DFT results

When InSc6YN8 in Pm is calculated with SevenNet-l3i5 (machine-learned potential), the formation enthalpy is -1.62 eV per atom.
We ran RPBE on Sn2GeSi in P3m1 (remark: doubtful) and found that its single-crystal elastic constant C44 is 24.91 GPa, its Hill-averaged Poisson ratio is 0.225, its empirically predicted hardness HV is 4.726 GPa, its polycrystalline longitudinal elastic wave velocity vl is 4.331 km/s, its polycrystalline transverse sound velocity is 2.580 km/s and its θD^el is 274.1 K.
When Nb6AsP5 in Cm is calculated with GGA-PBEsol, the calculated bandgap is 0.00 eV.
We ran SevenNet-0 (machine-learned potential) on AlAgCoRu in F-43m (remark: without LO-TO splitting) and found that its top zone-centre optical mode is 232 cm-1.
When NbP (niobium phosphide) in I41md (under biaxial strain of -1.5% in the (100) plane) is calculated with PET-MAD-S 1.6+D3(BJ) (machine-learned potential) (remark: without LO-TO splitting), the top zone-centre optical mode is 384 cm-1. As measured, unstrained NbP (I41md) has a highest zone-centre phonon of 391 cm⁻¹ (single crystal, Raman at room temperature).
When GaS (gallium(II) sulfide) in R-3m is calculated with r2SCAN+D3(BJ)-ATM, the average volume per atom is 21.7 Å3/atom. Experimentally, GaS (P63/mmc) has a volume of 21.57 Å³/atom (diffraction).
When BiNbLi2Se6 in R-3 (under 3 GPa pressure) is calculated with GGA-PBEsol, the mean density of states in a window of roughly ±0.2 eV centred on EF is 0.517 states/eV per atom.
When CrMoN2 in P-3m1 (+2.25% uniaxial strain along [1-100], other dimensions held) is calculated with GGA-PBEsol, the mean density of states in a window of roughly ±0.2 eV centred on EF is 0.679 states/eV per atom, the average vF is 4.328 10⁵ m/s, the ΔE vs. the undeformed cell is 8.340 meV per atom and the σ_uniaxial (tensile > 0) is 13.24 GPa.
When GaInSc2N4 in Fmmm is calculated with LDA (VWN) (remark: doubtful: it includes the strain energy of another functional's geometry), the energy per atom referenced to the Pmm2 atomic arrangement is 6.096 meV per atom.
When Pt2ZnCoO4 in P2/m (-2% biaxial strain in the (100) plane) is calculated with GGA-PBE, the average volume per atom is 11.0 Å3/atom.
We ran GGA-PBEsol on WZrC2 in P-6m2 (under biaxial strain of +1% in the (0001) plane) and found that its mean density of states in a window of roughly ±0.2 eV centred on EF is 0.643 states/eV per atom, its average vF is 3.024 10⁵ m/s, its ΔE vs. the undeformed cell is 4.251 meV per atom and its ⟨σ∥⟩ (tension positive) is 5.784 GPa.
We ran GGA-PBEsol on Al2GaInO6 in R3 (remark: doubtful) and found that its directionally averaged hole effective mass (harmonic mean) is 1.666 m0.
When MoSnS4 in P2/m is calculated with rev-vdW-DF2, the average volume per atom is 20.6 Å3/atom.
When InGa4P2Bi3 in R3m is calculated with PET-MAD-S 1.6 (machine-learned potential), the bulk modulus B0 is 50 GPa.
We ran GGA-PBEsol on WZrN2 in P-3m1 and found that its average volume per atom is 10.9 Å3/atom.
We ran WC on NiCo3Si8 in Pm-3m (under uniaxial strain of +2% in the [110] direction) and found that its calculated bandgap is 0.00 eV.
We ran GGA-PBE on CdPbSSe in P63mc (uniaxial ε_[0001] = -2.25%, ε⊥ = 0) and found that its mean NN distance is 2.680 Å, its shortest Cd nearest-neighbour distance is 2.587 Å and its distance from Cd to its farthest first-shell neighbor is 2.673 Å.
When MnSe (manganese(II) selenide) in P63/mmc is calculated with SevenNet-0 (machine-learned potential) (remark: not the ground state), the lowest optical-branch frequency at the BZ center (negative for an imaginary mode) is 73.11 cm-1.
When In4Sb3As in P-43m is calculated with GGA-PBEsol, the average volume per atom is 33.0 Å3/atom.
We ran vdW-DF-cx on 1T-platinum diselenide in P-3m1 (under biaxial strain of -2% in the (0001) plane) and found that its mean density of states in a window of roughly ±0.2 eV centred on EF is 0.187 states/eV per atom, its ΔE vs. the undeformed cell is 8.279 meV per atom and its ⟨σ∥⟩ (tension positive) is -3.134 GPa.
We ran PET-OMAD-S (machine-learned potential) on RbSr2AsI2 in P-6m2 and found that its single-crystal elastic constant C44 is 15.56 GPa.
We ran PBE+D3(BJ) on H2CdO2 in P-3m1 (under biaxial strain of -1.6% in the (0001) plane) (remark: without LO-TO splitting) and found that its top zone-centre optical mode is 3685 cm-1. As measured, unstrained H2CdO2 (P-3m1) has a highest zone-centre phonon of 3607 cm⁻¹ (powder, infrared absorption).
We ran PBEsol+D3(BJ) on B2 MgLa and found that its calculated bandgap is 0.00 eV. In the lab, it shows a band gap of 0 eV (a metal, no gap).
When Mn2Cd2PAs in P4mm is calculated with GGA-PBE, the formation enthalpy is -0.11 eV per atom.